rock-salt CaSe (space group Fm-3m); PBE0; calculated lowest direct band-gap energy E_dir: 4.845 eV [experiment: smallest direct gap = 4.9 eV]
bismuth monoiodide (BiI) (space group F-43m); LDA (remark: doubtful: it includes the strain energy of another functional's geometry); enthalpy of formation: 0.4 eV atom⁻¹ [experiment: BiI (C2/m): formation enthalpy = -13.33 kcal/mol (298 K)]
ZnMnPBr (space group R3m); rev-vdW-DF2; cell parameter a: 3.828 angstrom; unit-cell parameter c: 19.35 angstrom; density: 4.689 g/cm3; mean NN distance: 2.519 angstrom
gamma-Ge3N4 (space group Fd-3m); LDA; CBM effective mass: 0.19 m_e
Cd4SSe2Te (space group Cm), -1% uniaxial strain along [010]; PBE; cell volume per atom: 30 A^3/atom
TiVMoN3 (space group P3m1); PBE+SOC; calculated band gap: 0.0 eV
RuZrSr2O6 (space group I4/m); LDA (remark: doubtful: it includes the strain energy of another functional's geometry); enthalpy of formation: -2.9 eV atom⁻¹
Ge3Si3N8 (space group P31c); PBE (remark: doubtful: it includes the strain energy of another functional's geometry); enthalpy of formation: -0.5 eV atom⁻¹
AgIn (space group R-3m), +3% biaxial strain in the (0001) plane, other dimensions held; PBEsol (remark: doubtful); E_strained − E_unstrained: 15.49 meV/atom
Zr2MgO5 (space group Cmcm), +0.75% biaxial strain in the (001) plane; PBEsol; cell volume per atom: 14 A^3/atom
Al3Sc5N8 (space group Pm), -1.6% biaxial strain in the (001) plane; PBE; E_strained − E_unstrained: 9.018 meV/atom; half-trace of the in-plane stress tensor (compression negative): -8.686 GPa
beta-tin (space group I4_1/amd), -3% biaxial strain in the (001) plane; PBE; cell volume per atom: 27 A^3/atom [experiment: unstrained Sn (I41/amd): volume = 27.05 Å³/atom (diffraction)]
SnTiCd2O6 (space group R3), -1% biaxial strain in the (0001) plane; PBEsol; cell parameter a: 5.326 angstrom; unit-cell parameter c: 15.05 angstrom; density: 6.567 g/cm3; mean NN distance: 2.017 angstrom; d_min(Ti–first shell): 1.904 angstrom; longest Ti–neighbour distance in the first coordination sphere: 2.060 angstrom
ferroelectric LiNbO3 (space group R3c), +0.8% uniaxial strain along [0001]; PBEsol; lowest optical-branch frequency at the BZ center (negative for an imaginary mode): 148.8 cm⁻¹; average high-frequency dielectric constant: 5.457; isotropically averaged refractive index n(λ → ∞): 2.336; refractive index difference n_e − n_o: -0.030 [experiment: unstrained LiNbO3 (R3c): electronic permittivity = 4.5 (single crystal, at 1060 nm, square of refractive index at 1.06 um), refractive index = 2.2 (at 1060 nm, 298 K), size of the birefringence = 0.09 (single crystal, at 589 nm)]
MnCrTl2Cl6 (space group P4/mmm); PET-OMat-S (machine-learned potential); lowest optical-branch frequency at the BZ center (negative for an imaginary mode): 20.42 cm⁻¹
La2BeSb2S (space group P-6m2), on the lattice of BeLa2Sb2Se; HSE06; calculated lowest direct band-gap energy E_dir: 1.268 eV
Cs2SnI6 (space group Fm-3m), -1% biaxial strain in the (001) plane; HSE06+D3(BJ); calculated lowest direct band-gap energy E_dir: 0.644 eV
SiGe (space group Pmma), +3% biaxial strain in the (010) plane; HSEsol; calculated lowest direct band-gap energy E_dir: 0.791 eV
fluorite-type nickel disilicide, -2.4% uniaxial strain along [001]; GFN1-xTB (tight binding) (remark: without LO-TO splitting); highest-frequency Γ mode without LO–TO splitting: 225 cm⁻¹
Mg3Cd3S5Se (space group P3m1), on the lattice of Mg3Zn3S5Se; revPBE; hole effective mass (harmonic mean over directions): 0.479 m_e
Co2Mn2N (space group Cmmm); PBE; magnetic moment per atom: 1.4 μB per atom
ZrHf3O8 (space group P-4m2); GW (G0W0@PBEsol); calculated band gap: 6.2 eV
InGaAsSb (space group Pmm2), -1.2% uniaxial strain along [100]; PBE; E_strained − E_unstrained: 0.969 meV/atom; applied uniaxial stress (σ > 0 for tension): -0.842 GPa
AlInPAs (space group Pmm2), -2% uniaxial strain along [100]; HSE06; calculated lowest direct band-gap energy E_dir: 1.707 eV